{"compound": "trigonal ordered AlAs0.75Sb0.25", "space_group": "P3m1", "method": "HSE06", "calculated maximum gap around the Fermi energy [eV]": 1.087, "calculated HOMO-LUMO energy gap ΔE_HL [eV]": 1.087}
{"compound": "rhombohedral InAl3P2As2", "space_group": "R3m", "system": "(11-20) surface plane, 10.0 Å film", "method": "vdW-DF3-opt1", "VBM depth below vacuum [eV]": 5.53}
{"compound": "tetragonal VNi2Si3", "space_group": "P-4m2", "method": "r²SCAN", "cell parameter a [Å]": 3.784, "c-axis length [Å]": 5.533, "ρ_calc [g cm⁻³]": 5.293, "mean nearest-neighbor separation [Å]": 2.337, "Ni–neighbour distance averaged over the 8 closest atoms [Å]": 2.344}
{"compound": "triclinic Cu3Nb2O8", "space_group": "P-1", "system": "Ga replacing Nb, 1 in 4", "method": "HSE06", "remark": "not the ground state", "calculated maximum gap around the Fermi energy [eV]": 2.119, "calculated HOMO-LUMO energy gap ΔE_HL [eV]": 2.119, "maximum local spin moment [Bohr magnetons]": 0.758, "measured": "Cu3Nb2O8 (P-1): band gap 2.5 eV (film, 145 nm, 295 K, UV-vis absorption edge)"}
{"compound": "Cs2TlAs", "space_group": "P21/m", "method": "PET-OMat-S (machine-learned potential)", "ΔE_f [eV/atom]": -0.33}
{"compound": "AlAsSiS", "system": "freestanding sheet", "method": "PBEsol", "remark": "doubtful", "VBM depth below vacuum [eV]": 5.62}
{"compound": "trigonal ordered Rb0.5K2.5As", "space_group": "P3m1", "system": "(11-20) surface plane, 14.4 Å film", "method": "HSE06", "remark": "doubtful: it includes the strain energy of another functional's geometry", "E_surf [J/m^2]": 0.24}
{"compound": "Ca4Ag3Ge", "space_group": "R-3m", "method": "mBEEF", "mean density of states in a window of roughly ±0.4 eV centred on E_F [states/eV per atom]": 0.420}
{"compound": "monoclinic Nb2Te3", "space_group": "P21/m", "system": "neutral missing Te atom (5-fold site), 30-atom cell, Te-rich", "method": "PET-MAD-S 1.6 (machine-learned potential)", "energy of formation [eV]": 3.18}
{"compound": "trigonal TaMoAs2", "space_group": "P-3m1", "system": "Nb replacing Mo, 1 in 9", "method": "r²SCAN+SOC", "mean density of states in a window of roughly ±0.4 eV centred on E_F [states/eV per atom]": 0.423}
{"compound": "tetragonal Ag4CuZn5", "space_group": "P4/mmm", "system": "(110) surface plane, 8.3 Å film", "method": "vdW-DF-C09", "remark": "doubtful: it includes the strain energy of another functional's geometry", "E_surf [J/m^2]": 1.58}
{"compound": "orthorhombic HfCrAl4", "space_group": "Pmma", "system": "(001) surface plane, 6.6 Å film", "method": "HSE12", "remark": "doubtful", "spin polarisation near the Fermi level [%]": -8.49}
{"compound": "2H-CdI2", "space_group": "P-3m1", "system": "sheet, 4 layers", "method": "r²SCAN", "electron affinity (EA) [eV]": 3.78}
{"compound": "rhombohedral Pd5In", "space_group": "R32", "system": "Zn replacing Pd (next to 2 In and 10 Pd), 1 in 20", "method": "HSE06", "remark": "doubtful: it includes the strain energy of another functional's geometry", "substitution energy [eV]": -1.06}
{"compound": "tetragonal MnNi2", "space_group": "I41/amd", "method": "r²SCAN", "ΔE_f [eV/atom]": -0.20}
{"compound": "monoclinic V4Ga2BC", "space_group": "Pm", "method": "WC", "remark": "doubtful: it includes the strain energy of another functional's geometry", "E_mix (ref. V2GaC and V2GaB, both R3m) [meV/atom]": -9.629}